{"compound": "CaO8PdV2", "space_group": "P-3", "system": "with the lattice vectors of BaV2PdO8", "method": "DFT (r2SCAN)", "remark": "without LO-TO splitting", "top zone-centre optical mode [cm⁻¹]": 936}
{"compound": "MgSn5", "space_group": "P-62m", "system": "+1.5% uniaxial strain along [0001]", "method": "PET-MAD-S 1.6 (machine-learned potential)", "remark": "without LO-TO splitting", "top zone-centre optical mode [cm⁻¹]": 146}
{"compound": "AuGaPPd4", "space_group": "P4/mmm", "method": "hybrid DFT (HSE06)", "remark": "without LO-TO splitting", "top zone-centre optical mode [cm⁻¹]": 331}
{"compound": "BaYAu2", "space_group": "P4/mmm", "method": "hybrid DFT (HSE06)", "remark": "without LO-TO splitting", "top zone-centre optical mode [cm⁻¹]": 137}
{"compound": "Al2GaSb3", "space_group": "I-4m2", "system": "0.5 GPa", "method": "PET-OMat-S (machine-learned potential)", "remark": "without LO-TO splitting", "top zone-centre optical mode [cm⁻¹]": 333}
{"compound": "ordered Hg0.5Zn0.5Se", "space_group": "P3m1", "system": "with the lattice vectors of HgZnS2", "method": "PET-OMAD-S (machine-learned potential)", "remark": "without LO-TO splitting", "top zone-centre optical mode [cm⁻¹]": 277}
{"compound": "Pb3Se4", "space_group": "Pbam", "method": "DFT-LDA", "remark": "without LO-TO splitting", "top zone-centre optical mode [cm⁻¹]": 163}
{"compound": "cubic NO2", "space_group": "Im-3", "method": "rVV10", "remark": "without LO-TO splitting", "top zone-centre optical mode [cm⁻¹]": 1683, "expt.": "highest zone-centre phonon 1724 cm⁻¹ (Raman)"}
{"compound": "Ag3Bi4ZnZr4", "space_group": "I4mm", "system": "with the lattice vectors of Mg3ZnZr4Bi4", "method": "DFT (r2SCAN)", "remark": "without LO-TO splitting", "top zone-centre optical mode [cm⁻¹]": 206}
{"compound": "Al4Cu", "space_group": "I4/mmm", "method": "PET-OMAD-S (machine-learned potential)", "remark": "without LO-TO splitting", "top zone-centre optical mode [cm⁻¹]": 290}
{"compound": "Co2FeRuSc2Zr2", "space_group": "I4mm", "system": "biaxially strained by +1.2% in the (001) plane", "method": "DFT (PBEsol)", "remark": "without LO-TO splitting", "top zone-centre optical mode [cm⁻¹]": 308}
{"compound": "Li4AgCl5", "space_group": "R3m", "method": "DFT (r2SCAN)", "remark": "without LO-TO splitting", "top zone-centre optical mode [cm⁻¹]": 428}
{"compound": "Al2N7Sc5", "space_group": "R-3m", "system": "biaxially strained by +0.5% in the (0001) plane", "method": "DFT (r2SCAN)", "remark": "without LO-TO splitting", "top zone-centre optical mode [cm⁻¹]": 731}
{"compound": "KLi2F3", "space_group": "Immm", "system": "+1.6% biaxial strain in the (010) plane, other dimensions held", "method": "hybrid DFT (HSE06)", "remark": "without LO-TO splitting", "top zone-centre optical mode [cm⁻¹]": 446}
{"compound": "ordered CsAcSe0.5S1.5", "space_group": "Pm", "system": "uniaxial strain ∥ [100]: +1.6%", "method": "DFT (r2SCAN)", "remark": "without LO-TO splitting", "top zone-centre optical mode [cm⁻¹]": 230}
{"compound": "CGe2Si5", "space_group": "I-42m", "method": "hybrid DFT (HSE06)", "remark": "without LO-TO splitting", "top zone-centre optical mode [cm⁻¹]": 693}